r²SCAN predicts that rhombohedral RbSe3Br [R3m, No. 160] has a crystal density of 3.650 g/cm³, an average distance from each atom to its closest neighbor of 2.736 Å, a unit-cell parameter a of 7.790 Å, a unit cell dimension c of 10.45 Å and a first-shell ⟨d⟩ at the Se site of 2.409 Å.
PBEsol gives orthorhombic HfV2Mo3 [Cmmm, No. 65] a N(E) within ~0.2 eV of EF of 1.028 states/eV per atom, a Voigt–Reuss–Hill shear modulus of 54.38 GPa, a polycrystalline Young's modulus (Hill) of 150.1 GPa, an intraband plasma frequency ωp (isotropic average) of 6.869 eV, a ρ0λ averaged over transport directions of 6.089 10⁻¹⁶ Ω m² and a polycrystalline Poisson's ratio ν (Hill average) of 0.380.
OFR2 gives delafossite ScCuO2 [R-3m, No. 166] an average volume per atom of 12.6 A^3/atom. In experiments on it, the volume is 12.75 Å³/atom (diffraction).
PBEsol+DMFT gives tetragonal VRuSi [I4mm, No. 107] a largest local d moment surviving at long times in the paramagnet of 0.227 μB, a largest instantaneous d-shell magnetic moment of 1.871 μB and a mass enhancement m*/m of 1.244.
HSE06 gives orthorhombic Nb4Ni [Fmmm, No. 69] (at 12 GPa) an average volume per atom of 15.4 A^3/atom.
r²SCAN predicts that Au3Cu5 [Cmmm] (+2.4% biaxial strain in the (001) plane) has a calculated energy gap of 0.00 eV.
PET-OMAD-S+D3(BJ) (machine-learned potential) gives wurtzite MgTe [P63mc] (+0.75% biaxial strain in the (0001) plane) a strain-induced change in total energy of 0.668 meV atom⁻¹ and a half-trace of the in-plane stress tensor (compression negative) of 0.442 GPa.
HSEsol gives tetragonal Hg3SnSeTe3 [P4/mmm, No. 123] a N(E) within ~0.2 eV of EF of 0.290 states/eV per atom.